Computed values

| Formula | Symmetry | Case | Functional | Remark | Result | lab value |
|---|---|---|---|---|---|---|
| tetragonal ZrOS | P4/nmm | - | HSEsol | - | calculated smallest direct gap 1.460 eV | - |
| CI3F3Si | #12 | at a pressure of 4.5 GPa | HSE06+D3 | - | calculated smallest direct gap 3.514 eV; directionally averaged hole effective mass (harmonic mean) 1.393 m₀ | - |
| InCuSi2O6 | #146 | -0.5% biaxial strain parallel to (0001) | evGW0@r²SCAN | - | calculated smallest direct gap 2.753 eV | - |
| CAl4Cl6O | #160 | - | HSE06+D3(BJ) | - | calculated smallest direct gap 3.346 eV | - |
| Li5PS4Cl2 | Amm2 | -4.5% uniaxial strain along [010] | HSE06@PBE | - | calculated smallest direct gap 3.702 eV | - |
| Zn2Cd3MgS6 | #8 | - | PBEsol | - | calculated smallest direct gap 1.526 eV | - |
| SrO2 | Pnma | +1.6% biaxial strain in the (001) plane, other dimensions held | HSE06 | - | calculated smallest direct gap 4.704 eV; median energy of optical transitions 11.51 eV | - |
| CdCs2ZnF6 | #123 | at a pressure of 3 GPa | r²SCAN | - | calculated smallest direct gap 5.420 eV | - |
| Ru2GeSi | #4 | +1.2% biaxial strain parallel to (010) | r²SCAN+rVV10 | doubtful: the gap is so narrow that the bands may be crossed or inverted | calculated smallest direct gap 0.318 eV | unstrained RuSi0.5Ge0.5 (alloy, P213): band gap = 0.2 eV (electrical transport) |
| CaInI3 | P21/m | - | DD-r²SCANH | - | calculated smallest direct gap 4.333 eV | - |
| InLuSr2Te4 | #10 | at a pressure of 2 GPa | HSE12s | doubtful: the gap is so narrow that the bands may be crossed or inverted | calculated smallest direct gap 0.733 eV | - |
| chalcopyrite copper gallium selenide | - | [110], [001] shear strain component = +1.2% | HSE06 | - | calculated smallest direct gap 1.375 eV; strain-induced change in total energy 0.416 meV/atom; τ 0.505 GPa | unstrained CuGaSe2 (I-42d): band gap = 1.63 eV |